Simulation summary

Crystal; Space group; Case; Method; Remark; Result; measured
Tb2Os2Al; Immm; -; DFT-r2SCAN; -; "spectral width of the hyperbolic region 0.00 eV; C* (CIE L*C*h) 5; lightness in CIE L*a*b* colour space 74.9; a* (CIE 1976 L*a*b*) 5; b* component in CIE L*a*b* color space 1; minimum plasma energy over polarizations 2.15 eV"; -
BiIrSe; P213; -; DFT-HSE06; -; calculated Eg^dir 1.62 eV; -
AgInSnSe4; I-4; -; strained cells' stresses (r²SCAN+rVV10); -; longitudinal modulus CL as entered in AMSET 53 GPa; -
CaGeSe2; Pm; -; phonons at Γ and the response to a field (r²SCAN+rVV10); -; "ε_static as supplied to AMSET 30.3; effective energy of the polar optical phonons 24 meV"; -
ZrFe3Si2; C2/m; -; DFT-r2SCAN; -; bulk modulus K 156 GPa; -
Pd5ZnP; P4/mmm; -; DFT-r2SCAN; -; formation energy -0.5 eV atom⁻¹; -
Sr5(AsO4)3F apatite; -; gap: G0W0; the Bethe-Salpeter equation (on r²SCAN's bands, from G0W0's gap); -; calculated energy of the lowest optically active exciton (with Eg from G0W0) 6.56 eV; -
CoSO4; Cmcm; -; DFT-HSE06; -; "Λ at κ_cum/κL = 0.5 (HSE06 phonon BTE, 300 K) 11.1 nm; fractional four-phonon scattering rate Γ4/Γ_tot of heat-carrying phonons at room temperature from the HSE06 Boltzmann transport equation (BTE) 11.2 %"; -
MgRu2P; Cmcm; -; DFT-r2SCAN; -; "fraction of the positive contribution to thermal expansion canceled by modes with negative Grüneisen parameters at room temperature (r2SCAN) 0.00 %; orientationally averaged coefficient of linear thermal expansion αL at room temperature from fully quasiharmonic r²SCAN calculations 9.0 ×10⁻⁶ K⁻¹; adiabatic compression heating coefficient at room temperature calculated with the r²SCAN functional 2.99 K/GPa"; -
GdPt2Si2; P4/nmm; (103) surface plane; r²SCAN+rVV10; -; vacuum work function 4.3 eV; -
BiScSe2; R-3m; -; r²SCAN+rVV10; -; bulk modulus K 58 GPa; -
Sc6WO12; R-3; -; DFT-r2SCAN; -; average volume per atom 11 Å³/atom; volume = 11.66 Å³/atom (diffraction)
PtSe2 (platinum(IV) selenide); P-3m1; temperature: 300, mass of: Pt, mass: 106.4; Boltzmann equation in r²SCAN+rVV10, with Pt's mass set to 106.4; relaxed again to a c axis 10% shorter than its try's; "mean fractional linewidth ⟨Γ/ω⟩ at room temperature from the phonon BTE (r2SCAN, one element assigned a different mass) 0.32 %; relative coherence contribution to the lattice thermal conductivity at room temperature (BTE, r2SCAN, one element's mass changed) 0.18 %; 4-phonon to total scattering rate ratio τ_4ph⁻¹/τ_tot⁻¹ for heat-carrying modes with one element's mass rescaled (phonon BTE, r2SCAN, 300 K) 4.3 %; mean free path above which phonons carry half of the heat at room temperature (Boltzmann transport equation, r²SCAN, altered mass for one element) 81.4 nm"; -
LuBiS3; R3c; -; DFT-r2SCAN; -; κL along the highest-κ direction at room temperature (r2SCAN, BTE) 2.68 W/(m K); -
HfIr2; I41/amd; -; DFT-r2SCAN; -; "volumetric mass density 19.52 g/cm³; signed distance to the hull of all other phases (positive above) -7 meV/atom; atomization energy per atom 7.79 eV atom⁻¹; DOS at EF 0.54 per eV per atom"; -
ordered CdSe0.5S0.5; P3m1; -; AMSET without the carriers' screening of phonons (r²SCAN's bands fitted to HSE06's, with spin-orbit coupling); -; "ratio of POP to total scattering rate for electrons in the pristine crystal at T = 600 K 96 %; best-to-worst-axis S²σ ratio at 600 K from AMSET, at the electron concentration that maximizes the best-axis S²σ 1.1; AMSET power factor at 600 K and optimal electron doping along the most favourable axis 3.7 μW/(cm K²); AMSET n-type conductivity at 600 K for n = 10¹⁹ cm⁻³ 133 S/cm; AMSET-calculated mobility at 600 K for an electron concentration of 10¹⁹ cm⁻³ 83 cm2/V·s"; -